Computed values

PBEsol gives ScBi2GaO6 in R3 a D_calc of 8.179 g cm⁻³, an average distance from each atom to its closest neighbor of 2.059 Å, a lattice constant a of 5.616 Å, a lattice parameter c of 14.02 Å and a ⟨d_NN⟩ (Ga site, 6-fold coordination) of 2.011 Å. PBE gives La5Ni3In2 in I213 a formation energy per atom of -0.36 eV atom⁻¹. SevenNet-0 (machine-learned potential) predicts that Au2ScGaS4 in P-3m1 has a Hill shear modulus of 18.75 GPa, a Hill Young's modulus E_H of 50.44 GPa, an elastic constant C11 of 61.88 GPa, an elastic constant C12 of 21.17 GPa, an elastic constant C13 of 51.58 GPa and an elastic constant C33 of 236.2 GPa. r2SCAN gives Sr4Nb2O9 in P-3m1 a D_calc of 4.899 g cm⁻³, an average distance from each atom to its closest neighbor of 2.124 Å, a lattice constant a of 5.783 Å, a lattice parameter c of 7.964 Å and a first-shell ⟨d⟩ at the Sr site of 2.756 Å. PBEsol predicts that tin in Pm-3m (at 1 gigapascals) (remark: doubtful) has an average DOS within approximately ±0.2 eV of the Fermi level of 0.588 states/eV per atom and a ⟨v_F⟩ of 13.23 10⁵ m/s. PBEsol gives cubic cesium lead bromide a calculated E_gap of 1.45 eV. PBEsol predicts that Mn2FeNi3 in Pmmm has a cell volume per atom of 11.4 Å³ per atom. PBEsol gives lithium niobate in R3 (R3-ordered, unlike-pair fraction 71%) an energy relative to the R3c ordering of 91.69 meV/atom. PET-MAD-S 1.6 (machine-learned potential) gives K3Na2Br5 in I4/mmm a bulk elastic modulus of 17 GPa. MACE-MPA-0 (machine-learned potential) predicts that NiCu9 in P-6m2 has a cell volume per atom of 11.9 Å³ per atom. GW (G0W0 from PBE) predicts that ordered Hf0.25Ti0.75O2 in Cmmm has a calculated E_gap of 3.39 eV. PBE predicts that ordered W0.75Mo0.25SSe in Pm (uniaxial strain ∥ [010]: -0.75%) has a calculated E_gap of 0.75 eV. PBEsol predicts that LuAgZnP2 in P3m1 has a cell volume per atom of 18.1 Å³ per atom. r2SCAN gives ordered Hf0.5Ti0.5WO4 in Pmmm ((010) biaxial strain, ε = -2.4%) a lattice constant a of 2.887 Å, a lattice parameter b of 6.774 Å, a lattice parameter c of 6.750 Å, a D_calc of 9.082 g cm⁻³, an average distance from each atom to its closest neighbor of 1.977 Å and a shortest bond length from O to its first coordination sphere of 1.963 Å. r2SCAN predicts that ordered Hf0.5Zr0.25Ti0.25O2 in Cm (at 4 gigapascals) has a longest O bond length in the first coordination shell of 2.178 Å and a relative volume change of -1.994 %. PBE gives nickel in Fm-3m an elastic constant C12 of 162.2 GPa, an elastic constant C44 of 134.1 GPa, a largest local magnetic moment (spin contribution) of 0.675 Bohr magnetons, a Poisson's ratio (Voigt–Reuss–Hill average) of 0.293, a v_L (polycrystal) of 6.096 km s⁻¹ and a transverse elastic wave velocity in the polycrystal of 3.301 km s⁻¹. Experimentally, it has a C12 of 151 GPa, a C44 of 125 GPa (fcc), an ordered moment of 0.6 μB (fcc, for Ni, 0 K, neutron diffraction), a Poisson's ratio of 0.31 (fcc, 298 K), a longitudinal speed of sound of 5630 m/s (from measured elastic properties) and a transverse speed of sound of 3 km/s (polycrystal, 295 K). HSE06@PBE gives ZrPtS4 in P3m1 a calculated lowest direct band-gap energy E_dir of 2.146 eV. LDA predicts that ordered Sn0.5Ge0.5Se in Pmc21 (uniaxial strain ∥ [100]: -1%) has an electron effective mass m* of 0.24 m_e. PBEsol gives wurtzite indium nitride a cell volume per atom of 15.5 Å³ per atom. Measurements on it find a volume of 15.39 Å³/atom (diffraction). r2SCAN+rVV10 gives PbRuAs2 in R3m an average DOS within approximately ±0.2 eV of the Fermi level of 0.770 states/eV per atom and a ⟨v_F⟩ of 3.935 10⁵ m/s. SevenNet-l3i5 (machine-learned potential) gives In2Ga2AlSb5 in Imm2 a formation energy per atom of -0.13 eV atom⁻¹. PBEsol gives ZrWAl6 in C2/m (-1% biaxial strain in the (001) plane) a cell volume per atom of 15.7 Å³ per atom. PET-OMat-S (machine-learned potential) gives Al3As2Sb in P3m1 an elastic constant C44 of 30.70 GPa, a Poisson's ratio (Voigt–Reuss–Hill average) of 0.255, a hardness (Vickers, empirical estimate) of 5.184 GPa, a v_L (polycrystal) of 5.242 km s⁻¹, a transverse elastic wave velocity in the polycrystal of 3.006 km s⁻¹ and a θ_D^el of 337.0 K. PBE gives ordered Ga0.5Al0.5BN2 in Pm a cell volume per atom of 8.6 Å³ per atom. HSE03 predicts that scandium thiophosphate in I-4 has a calculated E_gap of 2.40 eV. PBE+D3(BJ) predicts that ordered W0.75Mo0.25Se1.5Te0.5 in Pmm2 has an electron effective mass m* of 0.64 m_e. PBEsol gives Li2InAs in P63/mmc (at 2 GPa) a calculated E_gap of 0.00 eV. LDA gives Mn2SnMoO7 in Cm ((001) biaxial strain, ε = -2%) a total magnetic moment per atom of 0.91 μ_B/atom. PET-MAD-S 1.6 (machine-learned potential) gives ZrTaSi2 in Cmmm a formation energy per atom of -0.36 eV atom⁻¹. PBE+D3(BJ) gives BiAlO3 in R3m (-1.5% biaxial strain in the (0001) plane) a m_h* (harmonic average over directions) of 1.414 m_e, an energy difference ΔE with respect to the unstrained lattice of 6.504 meV/atom and an average in-plane stress (σ_xx + σ_yy)/2 (tensile > 0) of -5.944 GPa. GW (G0W0 from PBE) predicts that zinc-blende indium phosphide in F-43m (uniaxial strain ∥ [001]: +1.6%) has a calculated lowest direct band-gap energy E_dir of 1.099 eV. As measured, unstrained InP (F-43m) has a band gap of 1.3 eV (300 K). PBE predicts that ZrTiGe2S8 in Immm has a lattice constant a of 7.114 Å, a lattice parameter b of 8.300 Å, a lattice parameter c of 8.477 Å, a D_calc of 3.588 g cm⁻³ and an average distance from each atom to its closest neighbor of 2.392 Å.